Calculated properties

| compound | space group | case | method | result | observed |
|---|---|---|---|---|---|
| SmN | P63mc | - | r2SCAN, for one domain at 0 K | absolute c-axis piezoelectric strain coefficient d33 60.1 pC/N | - |
| MgAl2SiN4 | Pmn21 | - | DFT-r2SCAN | clamped-ion permittivity ε∞ computed with the r2SCAN functional 4.13 | - |
| SrLaGaSnO6 | Pc | - | DFT-r2SCAN | net magnetic moment μ 0.00 μB/atom | - |
| NaHf6O2(CN2)3F15 | P-6m2 | - | DFT-r2SCAN | density 4.78 g/cm³; formation energy ΔEcp relative to the most competing phases 69 meV atom⁻¹; energy of cohesion 6.18 eV per atom | - |
| CoBeB3 | Pmn21 | - | DFT-PBEsol | compression modulus 230 GPa | - |
| Ag2ZnGeTe4 | I-4 | temperature: 900, bands: hse06, carriers: holes, doping: 19 | AMSET without the carriers' screening of phonons (r2SCAN's bands fitted to HSE06's, with spin-orbit coupling) | polar optical phonon scattering rate of holes in the pure crystal at 900 K 59.2 per ps; p-type Seebeck coefficient S (10¹⁹ cm⁻³, 900 K, AMSET) 399 μV/K | - |
| Co4Sn3Ge3Te6 | R-3 | temperature: 300, bands: hse06, carriers: electrons, doping: 19 | AMSET without the carriers' screening of phonons (r2SCAN's bands fitted to HSE06's, with spin-orbit coupling) | n-type carrier mobility at 300 K computed with AMSET 39 cm²/(V s); AMSET electron mobility along the second-best axis at 300 K 39 cm²/(V s); polar optical phonon (POP) fraction of intrinsic electron scattering at 300 K 87 %; 1/τ_POP (electrons, pure crystal, 300 K) 28.0 per ps; AMSET carrier mobility at an n-type doping level of 10¹⁹ cm⁻³ and T = 300 K 28 cm²/(V s); electrical conductivity σ calculated with AMSET for 10¹⁹ cm⁻³ electron doping at 300 K 45 S/cm | - |
| Li2Ti2CoIrSi2 | I-42d | - | DFT-r2SCAN | modulus of rigidity 107 GPa; E 266 GPa | - |
| In2O3 | P42cm | no spin | DFT-r2SCAN | E_f -1.81 eV per atom | In2O3 (Ia-3): formation enthalpy -925.8 kJ/mol (298 K, Kubaschewski thermochemical tables) |
| AlNOF4 | Pbcm | - | BSE on r2SCAN | oxygen K-edge XANES linear dichroic signal 14.04 Mb; redshift of the first oxygen K-edge peak from the conduction band onset by the Bethe-Salpeter equation 6.6 eV | - |
| NiPdO3 | R-3 | - | DFT-HSE06 | theoretical direct gap Eg^dir 2.75 eV | - |
| calcite lutetium borate | - | - | r2SCAN, from the elastic constants | polycrystalline longitudinal sound velocity 6.07 km s⁻¹; polycrystalline transverse sound velocity 3.19 km s⁻¹; ΘD (elastic) 465 K | - |
| Sc2CoNi | Fm-3m | - | r2SCAN+rVV10 | average volume per atom 15.6 Å³ per atom | - |
| InSnGeAs | Pmn21 | - | r2SCAN+rVV10 | net magnetic moment μ 0.00 μB/atom | - |
| LaAlN2 | I-42d | - | DFT-HSE06 | average volume per atom 14.0 Å³ per atom | - |
| perovskite CaNiH3 | - | - | DFT-PBEsol | resistivity of a square wire of width 8 nm at 300 K 5.7 μΩ-cm | - |